Q: What does r2SCAN give for Nb₄NiSi (space group P4/mcc)?
A: The atomic volume is 15.9 Å^3/atom.

Q: What does r2SCAN give for As₂O₅ (diarsenic pentoxide) (space group P2₁2₁2₁)?
A: The atomic volume is 12.2 Å^3/atom.
Measurements on it find a volume of 12.07 Å³/atom (diffraction).

Task: estimate the r²SCAN+D4 result for GeAs (germanium arsenide) (space group P-4).
Answer: atomic volume 23.1 Å^3/atom

Task: estimate the r²SCAN+U+rVV10 result for CrV₂I₆ (space group C2/m).
Answer: atomic volume 32.9 Å^3/atom

Task: estimate the r2SCAN result for BaRuZnSb2 (space group P4/nmm).
Answer: atomic volume 26.3 Å^3/atom

Q: What does PBE give for Tb₂SnS₅ (space group Pbam)?
A: The atomic volume is 21.2 Å^3/atom.
When Tb2SnS5 (Pbam) is measured, the volume is 20.64 Å³/atom (293 K, diffraction).

Task: estimate the r2SCAN result for CaY₂O₄ (space group Fd-3m).
Answer: atomic volume 15.8 Å^3/atom

Task: estimate the r2SCAN result for Mo₆Cr₂CN (space group Fm-3m).
Answer: atomic volume 13.8 Å^3/atom

Task: estimate the r2SCAN result for Na₄MgSi₂Se₆ (space group C2).
Answer: atomic volume 23.6 Å^3/atom

Q: What does r2SCAN give for La₂OF₄ (space group Cc)?
A: The atomic volume is 13.9 Å^3/atom.

Q: What does r2SCAN give for Li₂UO₄ (lithium uranate) (space group C2/m)?
A: The atomic volume is 12.6 Å^3/atom.
As measured, Li2UO4 (Pnma) has a volume of 11.73 Å³/atom (diffraction).

Task: estimate the r2SCAN result for Mg2Ru5Sn2Sb (space group C2/m).
Answer: atomic volume 15.7 Å^3/atom

Q: What does PBE give for LaY4Co2 (space group C2/c)?
A: The atomic volume is 25.6 Å^3/atom.

Task: estimate the r2SCAN result for GdAg2Zn (space group Fm-3m).
Answer: atomic volume 20.0 Å^3/atom

Q: What does r2SCAN give for Na₂Mn₃S₄ (space group I-42m)?
A: The atomic volume is 23.6 Å^3/atom.

Task: estimate the r2SCAN result for ThZr₅Pt₃ (space group Fmm2).
Answer: atomic volume 21.2 Å^3/atom

Q: What does r²SCAN+rVV10 give for HfOCl₂ (space group P2₁/m)?
A: The atomic volume is 20.3 Å^3/atom.

Q: What does r²SCAN+U give for LuInF₆ (space group R-3)?
A: The atomic volume is 17.0 Å^3/atom.

Task: estimate the r2SCAN result for FeRuO₄ (space group P2₁/c).
Answer: atomic volume 10.3 Å^3/atom

Task: estimate the r2SCAN result for Rb₂MgPb (space group P4/nmm).
Answer: atomic volume 48.7 Å^3/atom

Task: estimate the r2SCAN result for Fe6PdInN2 (space group Fm-3m).
Answer: atomic volume 11.7 Å^3/atom

Task: estimate the r²SCAN+rVV10 result for Cs2Rh3Nb3Te12 (space group P1).
Answer: atomic volume 34.8 Å^3/atom

Q: What does r2SCAN give for LiMnO₂ (lithium manganese(III) oxide) (space group I4₁/amd)?
A: The atomic volume is 8.7 Å^3/atom.
As measured, LiMnO2 (Pmmn) has a volume of 9.24 Å³/atom (diffraction).

Q: What does r²SCAN+U give for Fe₂UO₆ (space group P-31m)?
A: The atomic volume is 11.6 Å^3/atom.

Q: What does r2SCAN give for Cu2NiMn3O8 (space group R-3m)?
A: The atomic volume is 10.0 Å^3/atom.

Task: estimate the PBE result for LiNi₄Ga (space group Amm2).
Answer: atomic volume 11.4 Å^3/atom

Task: estimate the r2SCAN result for Na4OBr2 (space group I4/mmm).
Answer: atomic volume 21.3 Å^3/atom
In experiments on it, the volume is 21.77 Å³/atom (diffraction).

Q: What does r²SCAN+U+rVV10 give for Pb₂Mn₃O₈ (space group C2/m)?
A: The atomic volume is 13.0 Å^3/atom.

Task: estimate the r2SCAN result for ScAu2Cd (space group Fm-3m).
Answer: atomic volume 18.8 Å^3/atom

Task: estimate the r2SCAN result for VCoGe (space group Pnma).
Answer: atomic volume 12.9 Å^3/atom

Task: estimate the PBEsol result for W₂Mo₂N₃ (space group R3m).
Answer: atomic volume 10.8 Å^3/atom

Q: What does r2SCAN give for Pb₂MgF₆ (space group P-3)?
A: The atomic volume is 13.4 Å^3/atom.